At the PBEsol level, orthorhombic SnZrO4 (Pmn21) shows a volumetric mass density of 6.068 g/cc, an average distance from each atom to its closest neighbor of 2.074 angstrom, a lattice parameter a of 3.226 angstrom, a b lattice parameter of 9.637 angstrom, a lattice constant c of 4.822 angstrom and a Zr-site bond length averaged over the 6 nearest neighbours of 2.095 angstrom.

At the PBEsol level, rhombohedral ordered Al1.5Ga0.5O3 (R3) (+1% biaxial strain in the (0001) plane) shows an atomic volume of 9 Å³/atom.

According to PBE, WC-type MoN (P-6m2) has an electronic density of states near the Fermi level (within about 0.2 eV) of 0.540 states/eV per atom and a mean Fermi velocity ⟨vF⟩ of 6.324 10⁵ m/s.

According to HSE06+D3(BJ)-ATM, trigonal Cd6S4SeTe (P3m1) has a calculated minimum direct band gap of 0.536 eV.

At the LDA level, Sn3Ge6Si (R3m) shows a ΔEf of 0.1 eV atom⁻¹.

At the HSE06 level, monoclinic GeSi2O6 (C2) shows a calculated electronic band gap of 6.7 eV.

At the PBE level, monoclinic ordered AlTe0.5Se0.25S0.25 (Pm) shows an Al-site bond length averaged over the 4 nearest neighbours of 2.552 angstrom.

According to SevenNet-l3i5 (machine-learned potential), trigonal NiCrTe2 (P-3m1) has a second-order elastic constant C44 of 22.39 GPa, a ν (Hill average) of 0.390, a speed of sound (longitudinal, polycrystalline) of 3.615 km/s, a S-wave velocity of the polycrystalline material of 1.538 km/s and a θD from elastic constants of 189.3 K.

At the HSE06@PBE level, cristobalite-like BPO4 (+1.6% biaxial strain in the (001) plane) shows a calculated minimum direct band gap of 9.468 eV.

According to r²SCAN+rVV10, orthorhombic CuPAsI (Pmm2) (remark: doubtful: it includes the strain energy of another functional's geometry) has a ΔEf of 0.4 eV atom⁻¹.

When unstrained SnCu3 (Pmmn) is measured, the volume is 14.05 Å³/atom (diffraction). At the PBE level, orthorhombic SnCu3 (Pmmn) (+1.6% biaxial strain in the (001) plane) shows an atomic volume of 15 Å³/atom.

According to PBEsol, trigonal CrTiSe2 (P-3m1) (on the lattice of TiCrS2) has an electronic density of states near the Fermi level (within about 0.2 eV) of 0.764 states/eV per atom, a mean Fermi velocity ⟨vF⟩ of 3.087 10⁵ m/s, a spin polarization around the Fermi energy of -13.17 % and a largest local spin magnetic moment μ_spin of 2.573 Bohr magnetons.

Experiment gives PbCu2GeS4 (P31) a smallest direct gap of 1.78 eV (powder, diffuse reflectance). At the r2SCAN level, tetragonal PbCu2GeS4 (I-4) shows a calculated minimum direct band gap of 1.245 eV.

At the HSE03 level, zinc blende ZrC shows a calculated minimum direct band gap of 0.794 eV.

According to PBE, cubic perovskite NiKF3 (+1.5% biaxial strain in the (001) plane, other dimensions held) (remark: not the ground state) has an average distance from each atom to its closest neighbor of 2.220 angstrom, a shortest Ni–neighbor distance in the first coordination shell of 2.035 angstrom and a maximum distance from Ni to its first-shell neighbors of 2.065 angstrom.

According to r²SCAN+rVV10, Cd4HgS5 (Imm2) (+2% biaxial strain in the (001) plane) has a calculated minimum direct band gap of 1.015 eV.

According to PBEsol, tetragonal PbSnBa2O6 (P4/mmm) (at 8 GPa) has an atomic volume of 14 Å³/atom.

According to PBEsol, cubic ordered Ba0.5Sr0.5TiO3 (Fm-3m) (-3% uniaxial strain along [111]) has an E(ε) − E(0) of 10.62 meV atom⁻¹ and a stress along the uniaxial loading direction (positive for tension) of -9.383 GPa.

According to PBEsol, trigonal Zn5CuTe6 (P3m1) (remark: doubtful: it includes the strain energy of another functional's geometry) has a ΔEf of -0.3 eV atom⁻¹.

According to PBEsol, tetragonal Al3Zr has an electronic density of states near the Fermi level (within about 0.2 eV) of 0.273 states/eV per atom.

According to r2SCAN, MoNb2CN2 (P-6m2) has a volumetric mass density of 8.248 g/cc, an average distance from each atom to its closest neighbor of 2.195 angstrom, a lattice parameter a of 2.951 angstrom, a lattice constant c of 8.589 angstrom and a Mo-site bond length averaged over the 6 nearest neighbours of 2.169 angstrom.

At the r2SCAN level, ZrTiSiGe (Pmmm) (+2% uniaxial strain along [001]) shows an atomic volume of 17 Å³/atom.

At the PBE level, Ge3SSe2 (Immm) shows an atomic volume of 22 Å³/atom.

At the PBEsol level, orthorhombic Ni3MnFe2B6 (Amm2) shows a magnetization M of 0.2 Bohr magnetons per atom.

At the PBEsol level, YNbCS (R3m) shows an atomic volume of 15 Å³/atom.

At the PBEsol level, orthorhombic Fe2BaOS2 (Pmmn) shows an atomic volume of 20 Å³/atom.

At the WC level, cubic Y4PS3 (Pm-3m) shows an electronic density of states near the Fermi level (within about 0.2 eV) of 0.366 states/eV per atom.

At the WC level, orthorhombic AlNb (Cmmm) (remark: doubtful) shows a mean Fermi velocity ⟨vF⟩ of 5.429 10⁵ m/s.

According to PET-OMat-S+D3(BJ) (machine-learned potential), orthorhombic PHF2 (P212121) (-0.75% biaxial strain in the (001) plane) has an atomic volume of 13 Å³/atom.

According to PBEsol, orthorhombic Al2CuO2S2 (Imma) (+1% uniaxial strain along [010]) has an electronic density of states near the Fermi level (within about 0.4 eV) of 0.263 states/eV per atom, an E(ε) − E(0) of 0.369 meV atom⁻¹ and a stress along the uniaxial loading direction (positive for tension) of 1.080 GPa.

At the r²SCAN+rVV10 level, hexagonal PbLaPI2 (P-6m2) shows an atomic volume of 46 Å³/atom.

At the PBE level, cubic BiSb (F-43m) shows an electronic density of states near the Fermi level (within about 0.2 eV) of 0.493 states/eV per atom and a mean Fermi velocity ⟨vF⟩ of 5.617 10⁵ m/s.